When Cu3V2O8 (P-1) is measured, the band gap is 2.18 eV (powder, diffuse reflectance). r²SCAN0 predicts that α-Cu₃V₂O₈ (P1̄, No. 2) has a calculated largest gap near E_F of 4.200 eV, a calculated HOMO-LUMO energy gap ΔE_HL of 4.200 eV and a largest on-site spin moment of 0.784 Bohr magnetons.